First-principles data

| crystal | space group | case | observed | theory | result |
|---|---|---|---|---|---|
| rhombohedral C3 N4 Ti7 | R3m, No. 160 | - | - | r²SCAN | unit cell dimension a 3.020 Å; c-axis lattice parameter 51.88 Å |
| trigonal Mg1 O3 Zn2 | P3m1, No. 156 | N incorporated on the O sublattice (N_O) (next to 3 Mg and 1 Zn), 1 in 12 | - | r²SCAN | unit cell dimension a 3.229 Å; c-axis lattice parameter 7.936 Å; doped-site bond distance d_avg, averaged over the 4 nearest neighbours 2.002 Å; relative change in mean atomic volume 0.883 % |
| orthorhombic Co1 Fe1 Ni1 Pt1 | Pmmm, No. 47 | Ag incorporated on the Co sublattice (Ag_Co), 1 in 8 | - | GGA-PBEsol | unit cell dimension a 3.624 Å; lattice parameter b 3.615 Å; c-axis lattice parameter 3.706 Å; doped-site bond distance d_avg, averaged over the 12 nearest neighbours 2.652 Å; relative change in mean atomic volume 1.672 % |
| PbSi2Ge3 | Cm | Al substituting for Si (site 2 of 4), 25% Al | - | GGA-PBEsol | unit cell dimension a 21.68 Å; lattice parameter b 4.044 Å; c-axis lattice parameter 7.145 Å; doped-site bond distance d_avg, averaged over the 4 nearest neighbours 2.481 Å; relative change in mean atomic volume 1.137 % |
| rhombohedral Al4 Cu1 Ir1 | R-3m, No. 166 | Pt incorporated on the Ir sublattice (Pt_Ir), 1 in 4 | - | GGA-PBE | unit cell dimension a 4.141 Å; c-axis lattice parameter 20.32 Å; doped-site bond distance d_avg, averaged over the 8 nearest neighbours 2.570 Å; relative change in mean atomic volume 0.294 % |
| orthorhombic C2 Hf3 N1 | Immm, No. 71 | - | - | GGA-PBEsol | unit cell dimension a 3.233 Å; lattice parameter b 4.564 Å; c-axis lattice parameter 9.699 Å; ρ 13.31 g/cc; mean nearest-neighbour distance 2.278 Å; minimum interatomic distance 2.276 Å |
| monoclinic As1 In6 P5 | Cm, No. 8 | - | - | GGA-PBEsol | unit cell dimension a 7.229 Å; lattice parameter b 12.52 Å; c-axis lattice parameter 7.229 Å; ρ 4.945 g/cc; mean nearest-neighbour distance 2.547 Å; interaxial angle β in the conventional cell 109.5 ° |
| trigonal Ge6 Pb1 Sn1 | P3m1, No. 156 | Bi incorporated on the Ge sublattice (Bi_Ge) (site 4 of 6), 1 in 24 | - | LDA | unit cell dimension a 4.185 Å; c-axis lattice parameter 13.79 Å; doped-site bond distance d_avg, averaged over the 4 nearest neighbours 2.782 Å; relative change in mean atomic volume 2.436 % |
| monoclinic ordered Hf0.5Ti0.5Si2 | P2/c, No. 13 | - | - | GGA-PBE | unit cell dimension a 6.082 Å; lattice parameter b 4.932 Å; c-axis lattice parameter 6.085 Å; ρ 6.166 g/cc; mean nearest-neighbour distance 2.570 Å; interaxial angle β in the conventional cell 91.96 ° |
| orthorhombic Ge1 Ni1 Pt1 Si1 | Pmn21, No. 31 | - | - | GGA-PBE | unit cell dimension a 3.530 Å; lattice parameter b 5.597 Å; c-axis lattice parameter 5.924 Å; ρ 10.06 g/cc; mean nearest-neighbour distance 2.428 Å; minimum interatomic distance 2.396 Å |
| cubic Ni3 Si1 | Pm-3m, No. 221 | Mn incorporated on the Ni sublattice (Mn_Ni), 1 in 24 | - | GGA-PBEsol | unit cell dimension a 3.470 Å; doped-site bond distance d_avg, averaged over the 12 nearest neighbours 2.471 Å; relative change in mean atomic volume 0.714 % |
| tetragonal As3 Ga2 In1 | I-4m2, No. 119 | - | - | GGA-PBE | unit cell dimension a 4.173 Å; c-axis lattice parameter 17.74 Å; ρ 5.150 g/cc; mean nearest-neighbour distance 2.536 Å; minimum interatomic distance 2.514 Å |
| trigonal As5 In6 P1 | P3m1, No. 156 | Sb incorporated on the As sublattice (Sb_As) (site 2 of 5), 1 in 20 | - | r²SCAN | unit cell dimension a 4.310 Å; c-axis lattice parameter 21.09 Å; doped-site bond distance d_avg, averaged over the 4 nearest neighbours 2.763 Å; relative change in mean atomic volume 0.932 % |
| In1 Se1 | - | Sn incorporated on the In sublattice (Sn_In) in a sheet, 1 in 16 | - | r²SCAN | unit cell dimension a 4.084 Å; lattice parameter b 11.12 Å; separation of the outermost nuclei along the surface normal 3.589 Å; doped-site bond distance d_avg, averaged over the 4 nearest neighbours 2.793 Å; relative change in area per atom 0.508 % |
| tetragonal ordered ZnS0.4Se0.4Te0.2 | I-4m2, No. 119 | - | - | GGA-PBE | unit cell dimension a 4.046 Å; c-axis lattice parameter 28.34 Å; ρ 4.842 g/cc; mean nearest-neighbour distance 2.450 Å; minimum interatomic distance 2.393 Å |
| monoclinic Al4 Cu3 Li1 O8 | C2, No. 5 | Zn incorporated on the Al sublattice (Zn_Al) (site 1 of 3), 1 in 8 | - | GGA-PBEsol | unit cell dimension a 7.566 Å; lattice parameter b 7.492 Å; c-axis lattice parameter 6.380 Å; doped-site bond distance d_avg, averaged over the 4 nearest neighbours 1.990 Å; relative change in mean atomic volume 0.358 % |
| MoAlB MAB phase | Cmcm, No. 63 | - | a = 3.212, b = 13.985, c = 3.102 Å (diffraction, on the paper's own axes), density = 6.373 g/cm³ | GGA-PBEsol | unit cell dimension a 3.189 Å; lattice parameter b 13.98 Å; c-axis lattice parameter 3.091 Å; ρ 6.447 g/cc; mean nearest-neighbour distance 2.149 Å; minimum interatomic distance 1.805 Å |
| SiMoN2 | P3m1 | Sn substituting for Si, 25% Sn | - | GGA-PBE | unit cell dimension a 2.989 Å; c-axis lattice parameter 5.844 Å; doped-site bond distance d_avg, averaged over the 4 nearest neighbours 2.027 Å; relative change in mean atomic volume 6.944 % |
| ZrSeTe | P-6m2 | As substituting for Te, 12.5% As | - | PBE+D3(BJ) | unit cell dimension a 3.786 Å; c-axis lattice parameter 13.02 Å; doped-site bond distance d_avg, averaged over the 3 nearest neighbours 2.624 Å; relative change in mean atomic volume 0.997 % |
| monoclinic ordered In0.25Ga0.25Al0.5P | Pm, No. 6 | - | - | r²SCAN | unit cell dimension a 6.463 Å; lattice parameter b 3.924 Å; c-axis lattice parameter 13.63 Å; ρ 3.481 g/cc; mean nearest-neighbour distance 2.382 Å; interaxial angle β in the conventional cell 90.00 ° |
| hexagonal ordered W0.75Mo0.25S2 | P-6m2, No. 187 | - | - | PBE+D3(BJ) | unit cell dimension a 3.152 Å; c-axis lattice parameter 24.23 Å |
| tetragonal Ni1 Ru1 Si4 | P4/mmm, No. 123 | - | - | GGA-PBE | unit cell dimension a 3.882 Å; c-axis lattice parameter 5.677 Å; ρ 5.282 g/cc; mean nearest-neighbour distance 2.375 Å; minimum interatomic distance 2.360 Å |
| pyrite-type IrO2 | - | Al incorporated on the Ir sublattice (Al_Ir), 12.5% Al | - | r²SCAN | unit cell dimension a 4.851 Å; doped-site bond distance d_avg, averaged over the 6 nearest neighbours 1.942 Å; relative change in mean atomic volume -1.836 % |
| orthorhombic O6 Pb1 Sr1 Ti2 | Pmm2, No. 25 | - | - | GGA-PBE | unit cell dimension a 3.821 Å; lattice parameter b 7.679 Å; c-axis lattice parameter 4.721 Å |